First-principles data

When In3BP4 in Amm2, no. 38 is calculated with HSE06, the computed smallest direct gap is 0.726 eV.
When MgCu2SnS4 in P-42m, no. 111 is calculated with HSE06, the computed smallest direct gap is 1.411 eV and the orientationally averaged effective hole mass (harmonic average) is 0.512 m_0. Measurements on MgCu2SnS4 (I-42m) find a band gap of 1.6 eV.
We ran HSE06+D3(BJ) on Se in C2221 (+0.5% uniaxial strain along [100]) and found that its computed smallest direct gap is 2.085 eV. As measured, unstrained Se (P3221) has a smallest direct gap of 1.95 eV (at an unstated temperature).
When C24H12B2N4S4 in P-1, no. 2 (pressure: 2 GPa) is calculated with r2SCAN+D4, the computed smallest direct gap is 0.678 eV.